DFT results

formula	space group	system	theory	remark	result	experiment
tetragonal MgRbH2F	P4/mmm, tetragonal	-	r²SCAN	-	mean electronic relative permittivity 2.859; long-wavelength refractive index (mean over directions) 1.691; birefringence (extraordinary less ordinary index) -0.079	-
LiTl2GaF6	P-3m1	-	r²SCAN	-	mean electronic relative permittivity 2.796; long-wavelength refractive index (mean over directions) 1.672; birefringence (extraordinary less ordinary index) -0.043	-
tetragonal B4P2AsSb	P-4m2, tetragonal	-	GGA-PBEsol	doubtful	mean electronic relative permittivity 10.36; long-wavelength refractive index (mean over directions) 3.218	-
rhombohedral SnIn2CaO6	R3, rhombohedral	-	r2SCAN+D3(BJ)	-	mean electronic relative permittivity 4.059; long-wavelength refractive index (mean over directions) 2.015; birefringence (extraordinary less ordinary index) -0.047	-
monoclinic VBiO4	C2, monoclinic	-	r²SCAN	-	mean electronic relative permittivity 4.529; long-wavelength refractive index (mean over directions) 2.128	VBiO4 (phase not stated): refractive index 2.45 (single crystal, at 670 nm, mean refractive index)
MgBeHg2S4	I-42m	-	GGA-PBEsol	doubtful	mean electronic relative permittivity 7.088; long-wavelength refractive index (mean over directions) 2.662	-
trigonal PbSn3Cs4Sb4	P3m1, trigonal	-	GGA-PBEsol	doubtful	mean electronic relative permittivity 14.75; long-wavelength refractive index (mean over directions) 3.841	-
MgTiIrAl	F-43m	-	GGA-PBEsol	doubtful	mean electronic relative permittivity 21.09; long-wavelength refractive index (mean over directions) 4.592	-
cubic RuTaAs	F-43m, cubic	-	GGA-PBEsol	doubtful	mean electronic relative permittivity 19.98; mean lattice thermal conductivity at 300 K 27.88 W/(m K); mean lattice thermal conductivity at 300 K with a single isotope of each element 28.40 W/(m K); long-wavelength refractive index (mean over directions) 4.470	-
monoclinic ScYNa2Se3S	Pm, monoclinic	-	r²SCAN	-	mean electronic relative permittivity 5.647; long-wavelength refractive index (mean over directions) 2.376	-
monoclinic PdKRbBr3Cl	Pm, monoclinic	-	GGA-PBEsol	doubtful	mean electronic relative permittivity 3.061; long-wavelength refractive index (mean over directions) 1.750	-
triclinic ordered Ca3Al0.5Ga1.5As4	P1, triclinic	-	r²SCAN	doubtful	mean electronic relative permittivity 9.389; long-wavelength refractive index (mean over directions) 3.064	-
orthorhombic TaLaO4	-	+2% uniaxial strain along [010], other dimensions held	r2SCAN+D3(BJ)	-	mean electronic relative permittivity 4.660; long-wavelength refractive index (mean over directions) 2.159	unstrained TaLaO4 (monoclinic P21/c): electronic permittivity 4.63 (ceramic, 300 K, infrared reflectivity fit)
Fr2NbSeI5	I4mm	-	r²SCAN	doubtful	mean electronic relative permittivity 4.450; long-wavelength refractive index (mean over directions) 2.110	-
rhombohedral IrKS2	R3m, rhombohedral	-	GGA-PBEsol	doubtful	mean electronic relative permittivity 8.974; mean lattice thermal conductivity at 300 K 16.96 W/(m K); lattice thermal conductivity across the c axis at 300 K 23.86 W/(m K); lattice thermal conductivity along the c axis at 300 K 3.148 W/(m K); mean lattice thermal conductivity at 300 K with a single isotope of each element 17.44 W/(m K); long-wavelength refractive index (mean over directions) 2.996	-
KNaGe2H6	Pm	-	r2SCAN+D3(BJ)-ATM	-	mean electronic relative permittivity 3.903; long-wavelength refractive index (mean over directions) 1.976	-
rhombohedral B7As2Sb5	R3m, rhombohedral	-	GGA-PBEsol	doubtful	mean electronic relative permittivity 11.12; long-wavelength refractive index (mean over directions) 3.334	-
FrAgCu2TeSe	C2/m	2 + 2 superlattice	r²SCAN	-	mean electronic relative permittivity 4.995; long-wavelength refractive index (mean over directions) 2.235	-
triclinic ordered AgHgPSe2.5S1.5	P1, triclinic	-	r²SCAN	-	mean electronic relative permittivity 7.629; long-wavelength refractive index (mean over directions) 2.762	-
monoclinic AuKCsP	P21/m, monoclinic	at 1 GPa	r²SCAN	doubtful	mean electronic relative permittivity 6.339; long-wavelength refractive index (mean over directions) 2.518	-
PbCl2	P21/m	-	r²SCAN	-	mean electronic relative permittivity 4.036; long-wavelength refractive index (mean over directions) 2.009	PbCl2 (Pnma): electronic permittivity 4.5 (square of refractive index); PbCl2 (cotunnite, Pnma): refractive index 2.199 (at 589 nm)
monoclinic MgLiRbO2	C2/m, monoclinic	-	r²SCAN	-	mean electronic relative permittivity 2.906; long-wavelength refractive index (mean over directions) 1.705	-
orthorhombic MgYCsSe3	Cmcm, orthorhombic	-	GGA-PBEsol	-	mean electronic relative permittivity 5.190; long-wavelength refractive index (mean over directions) 2.278	-
orthorhombic RbH2SI	Pmma, orthorhombic	-	r²SCAN	-	mean electronic relative permittivity 2.491; long-wavelength refractive index (mean over directions) 1.579	-